Computed values

Ga3ZnMg2 (space group Cm, No. 8)
functional: r²SCAN
V/N: 18.2 Å^3/atom

PuAgKSeS2 (space group P2_1/m, No. 11)
functional: r²SCAN+rVV10
V/N: 26.0 Å^3/atom

Mo2LaKO8 (space group P-3m1, No. 164)
functional: r²SCAN
V/N: 20.1 Å^3/atom

Ru3SmB2 (space group P6/mmm, No. 191)
functional: r²SCAN
V/N: 13.2 Å^3/atom
measured: volume 13.26 Å³/atom (diffraction)

CdHgTi4N2 (space group P-6m2, No. 187)
functional: r²SCAN
V/N: 14.2 Å^3/atom

Sr5Ge3F (space group I4/mcm, No. 140)
functional: r²SCAN
V/N: 28.9 Å^3/atom

Sn2Ca2S5 (space group Cmc2_1, No. 36)
functional: r²SCAN+rVV10
V/N: 25.1 Å^3/atom

Hf4GeC2As (space group P-6m2, No. 187)
functional: r²SCAN
V/N: 15.8 Å^3/atom

V6ZrP4 (space group P-6m2, No. 187)
functional: r²SCAN
V/N: 13.6 Å^3/atom

SnMgSb (space group Cm, No. 8)
functional: r²SCAN+rVV10
V/N: 31.9 Å^3/atom

RuZnLaRaO6 (space group Cm, No. 8)
functional: r²SCAN
V/N: 13.1 Å^3/atom

PdRh2Hf (space group P4/mmm, No. 123)
functional: r²SCAN
V/N: 15.2 Å^3/atom

Pb10ZnCr6Si2O32F2 (space group P-1)
functional: r²SCAN
V/N: 14.9 Å^3/atom
measured: volume 14.85 Å³/atom (diffraction)

AuRb8I4Br3 (space group R-3m, No. 166)
functional: r²SCAN+rVV10
V/N: 44.2 Å^3/atom

YbSiO3 (space group Pm-3m, No. 221)
functional: r²SCAN
V/N: 9.4 Å^3/atom

C2H9Cl2N5 (space group P21/c)
functional: r²SCAN+rVV10
V/N: 9.6 Å^3/atom
measured: volume 9.96 Å³/atom (298 K, diffraction)

Hf2ON2 (space group C2/c, No. 15)
functional: r²SCAN
V/N: 12.5 Å^3/atom

clinopyroxene InNaGe2O6
functional: r²SCAN
V/N: 12.6 Å^3/atom
measured: volume 12.54 Å³/atom (293 K, diffraction)

Y2SmRb3S6 (space group C2/m, No. 12)
functional: r²SCAN+rVV10
V/N: 27.4 Å^3/atom

cubic perovskite rubidium lead trichloride
functional: r²SCAN+rVV10
V/N: 35.4 Å^3/atom

Na2USn2S6 (space group C2/m)
functional: r²SCAN+rVV10
V/N: 24.7 Å^3/atom

D024 ZrPt3 (space group P63/mmc)
functional: r²SCAN
V/N: 16.3 Å^3/atom
measured: ZrPt3 (Pm-3m): volume 15.88 Å³/atom (diffraction)

C5H6OS2 (space group P21/c)
functional: r²SCAN+rVV10
V/N: 10.8 Å^3/atom
measured: volume 11.41 Å³/atom (100 K, diffraction)

Ga5Ru6Cr (space group Cmmm, No. 65)
functional: r²SCAN
V/N: 13.5 Å^3/atom